Computed values

Si5As3H (space group P21/m) by r2SCAN+rVV10 -> formation energy -0.02 eV atom⁻¹
Cs2Co2O5 (space group P21) by r2SCAN+U -> net magnetic moment μ 0.00 μB/atom
orthorhombic Li₇Si₂O₆(AsO₄) (space group Pmn2₁, orthorhombic) by HSE06 -> calculated bandgap energy 6.67 eV
monoclinic chromous fluoride (space group P2₁/c, monoclinic) by r2SCAN -> largest local moment 3.10 Bohr magnetons, μ_0M_s 1.19 T, lowest energy among non-FM spin configurations, referenced to FM 1.4 meV per magnetic atom [experimental value: ordered moment = 3.6 μB (for Cr, give or take 0.2, at 1.9 K, by neutron diffraction, on a powder)]
hexagonal BaAuP (space group P6₃/mmc, hexagonal) by r2SCAN -> modulus of rigidity 38 GPa, Young's modulus 94 GPa
Na2S (space group P63/mmc) by HSE06 -> calculated bandgap energy 2.80 eV
tetragonal MgTi₂CrPt₄ (space group I4/mmm, tetragonal) by r2SCAN -> volume per atom 15.2 Å³/atom
C4H8S2Br2 (space group C2) by r2SCAN+D4 -> formation energy -0.12 eV atom⁻¹